First-principles data

formula; symmetry; system; experiment; theory; remark; result
rhombohedral TiZrSn2O6; #160; substitutional In impurity at the Zr site, 1 in 4; -; PW91; -; "theoretical largest energy gap near the Fermi level 2.029 eV; theoretical energy separation between the highest filled and lowest empty states 0.000 eV"
monoclinic Nb2LiKO6; #5; -; -; HSE06@PBE; -; "theoretical largest energy gap near the Fermi level 5.626 eV; theoretical energy separation between the highest filled and lowest empty states 5.626 eV"
triclinic AlInO3; #1; -; -; PBE; -; "theoretical largest energy gap near the Fermi level 1.629 eV; theoretical energy separation between the highest filled and lowest empty states 1.629 eV"
MgZnO2; R-3m; N substituting for O, under +2.4% of biaxial strain in the (0001) plane ({111} on the underlying cubic axes), 1 in 14; MgZnO2 (alloy, P63mc): band gap 4.5 eV (film); HSEsol; -; "theoretical largest energy gap near the Fermi level 2.012 eV; theoretical energy separation between the highest filled and lowest empty states 1.598 eV; total spin magnetic moment of the cell 1 μB; largest local spin magnetic moment μ_spin 0.488 μB"
alpha-BiB3O6; C2; neutral O vacancy (site 3 of 3), 30-atom cell; undoped BiB3O6 (C2): band gap 4.55 eV (single crystal); PBEsol; -; "theoretical largest energy gap near the Fermi level 2.765 eV; theoretical energy separation between the highest filled and lowest empty states 2.765 eV"
hexagonal MoWTe4; #187; -; -; HSE06@PBE; -; "theoretical largest energy gap near the Fermi level 1.145 eV; theoretical energy separation between the highest filled and lowest empty states 1.145 eV"
SrMg2Bi2; P-3m1; -; -; r2SCAN+D3(BJ); -; "theoretical largest energy gap near the Fermi level 1.224 eV; theoretical energy separation between the highest filled and lowest empty states 1.224 eV"
CdZnTe2; P3m1; P substituting for Te (next to 3 Cd and 1 Zn), 1 in 18; -; revPBE; -; "theoretical largest energy gap near the Fermi level 0.972 eV; theoretical energy separation between the highest filled and lowest empty states 0.000 eV"
AlGa3P4; P-43m; -; -; HSE06; -; "theoretical largest energy gap near the Fermi level 2.256 eV; theoretical energy separation between the highest filled and lowest empty states 2.256 eV"
beta-trilithium phosphate; -; substitutional F impurity at the O site (site 2 of 3), 1 in 16; undoped Li3PO4 (Pnma): optical gap 8.16 eV (single crystal, 293 K, optical absorption edge at K = 100 cm-1); PBEsol; -; "theoretical largest energy gap near the Fermi level 2.423 eV; theoretical energy separation between the highest filled and lowest empty states 1.104 eV"
monoclinic AlGaAs2; #8; neutral Al-on-Ga antisite (site 1 of 2), 32-atom cell; -; r2SCAN; -; "theoretical largest energy gap near the Fermi level 1.414 eV; theoretical energy separation between the highest filled and lowest empty states 1.414 eV"
ScGe2SbTe5; P3m1; Br substituting for Te (next to 3 Sc), 1 in 20; -; r2SCAN; -; "theoretical largest energy gap near the Fermi level 0.613 eV; theoretical energy separation between the highest filled and lowest empty states 0.000 eV"
Al8Se5S3; P3m1; -; -; rSCAN; -; "theoretical largest energy gap near the Fermi level 1.516 eV; theoretical energy separation between the highest filled and lowest empty states 1.516 eV"
rhombohedral CrF3 (chromium trifluoride); #167; -; -; vdW-DF; -; "theoretical largest energy gap near the Fermi level 1.309 eV; theoretical energy separation between the highest filled and lowest empty states 1.309 eV"
InP (indium(III) phosphide); -; -; band gap 1.35 eV (sphalerite, at Γ); HSE06@PBE; -; "theoretical largest energy gap near the Fermi level 1.467 eV; theoretical energy separation between the highest filled and lowest empty states 1.467 eV"
cubic diamond (carbon); -; -; band gap 5.5 eV (diamond, bulk); PBEsol; -; "theoretical largest energy gap near the Fermi level 3.997 eV; theoretical energy separation between the highest filled and lowest empty states 3.997 eV"
trigonal AlGaN2; #156; neutral missing Ga atom, 36-atom cell; -; HSE06@PBE; -; "theoretical largest energy gap near the Fermi level 2.255 eV; theoretical energy separation between the highest filled and lowest empty states 0.573 eV; total spin magnetic moment of the cell 2.999 μB; largest local spin magnetic moment μ_spin 0.221 μB"
tetragonal Zn3CdO4; #115; -; Zn3CdO4 (alloy, P63mc): band gap 2.46 eV (film, near-band-edge luminescence); vdW-DF-cx; -; "theoretical largest energy gap near the Fermi level 0.315 eV; theoretical energy separation between the highest filled and lowest empty states 0.315 eV"
trigonal ZnMg3O4; #156; substitutional In impurity at the Zn site, 1 in 4; -; HSEsol; -; "theoretical largest energy gap near the Fermi level 2.923 eV; theoretical energy separation between the highest filled and lowest empty states 0.000 eV"
rhombohedral MgGeN2 (magnesium germanium nitride); #160; substitutional C impurity at the N site (next to 3 Ge and 1 Mg), 1 in 14; MgGeN2 (Pna21): band gap 4.28 eV (film, optical transmittance); LDA; doubtful: the moment doesn't fit the electron count, so bands are partly filled on this k-mesh; "theoretical largest energy gap near the Fermi level 0.696 eV; theoretical energy separation between the highest filled and lowest empty states 0.000 eV"
Ga5Al2Sb7; Imm2; neutral Li interstitial, 28-atom cell; -; optB88-vdW; -; "theoretical largest energy gap near the Fermi level 0.218 eV; theoretical energy separation between the highest filled and lowest empty states 0.000 eV"
alpha-Si3N4; P31c; C substituting for N (site 1 of 4), 1 in 16; undoped Si3N4 (P31c): optical gap 5.6 eV (powder, diffuse reflectance edge); PBE+D3; -; "theoretical largest energy gap near the Fermi level 3.462 eV; theoretical energy separation between the highest filled and lowest empty states 1.071 eV"
rhombohedral Ge3Si3N8; #166; -; -; PBE0@PBE; -; "theoretical largest energy gap near the Fermi level 3.513 eV; theoretical energy separation between the highest filled and lowest empty states 3.513 eV"
trigonal Sn2S3Se; #156; under +1% of biaxial strain in the (0001) plane; -; PBEsol+D3(BJ); -; "theoretical largest energy gap near the Fermi level 0.650 eV; theoretical energy separation between the highest filled and lowest empty states 0.650 eV"
YAl2N3; Cmc21; -; -; HSEsol; -; "theoretical largest energy gap near the Fermi level 3.394 eV; theoretical energy separation between the highest filled and lowest empty states 3.394 eV"
rhombohedral GeSb2S4; #160; neutral missing Sb atom (site 2 of 2), 28-atom cell; -; rVV10; -; "theoretical largest energy gap near the Fermi level 0.279 eV; theoretical energy separation between the highest filled and lowest empty states 0.000 eV"
AlN (aluminum nitride); -; substitutional Mg impurity at the Al site, 1 in 18; undoped AlN (wurtzite, P63mc): band gap 6.2 eV (300 K, direct); LDA; -; "theoretical largest energy gap near the Fermi level 4.085 eV; theoretical energy separation between the highest filled and lowest empty states 0.000 eV"
triclinic Al2GaInSe6; #1; substitutional Ti impurity at the Al site (site 1 of 2), 16.7% Ti; -; PBE0; doubtful: the step to a band edge, which was taken from another method's bands, may not hold here; "theoretical largest energy gap near the Fermi level 2.709 eV; theoretical energy separation between the highest filled and lowest empty states 2.709 eV"
trigonal Mo2SSeTe2; #156; -; -; HSE06@PBE; -; "theoretical largest energy gap near the Fermi level 0.940 eV; theoretical energy separation between the highest filled and lowest empty states 0.940 eV"
ceria (cerium(IV) oxide); -; neutral O self-interstitial, 24-atom cell; undoped CeO2 (Fm-3m): band gap 3.2 eV (approximate value); r2SCAN; -; "theoretical largest energy gap near the Fermi level 1.993 eV; theoretical energy separation between the highest filled and lowest empty states 1.993 eV"
orthorhombic Sb2S3 (antimony(III) sulfide); #62; substitutional Bi impurity at the Sb site (3-fold site), 1 in 16; undoped Sb2S3 (antimonite, Pnma): band gap 1.7 eV; HSE06@PBE; -; "theoretical largest energy gap near the Fermi level 1.630 eV; theoretical energy separation between the highest filled and lowest empty states 1.630 eV"
Zr3S2Se4; P-3m1; neutral Se-on-Zr antisite (next to 6 Se), 36-atom cell; -; HSE06@PBE; -; "theoretical largest energy gap near the Fermi level 1.332 eV; theoretical energy separation between the highest filled and lowest empty states 1.332 eV"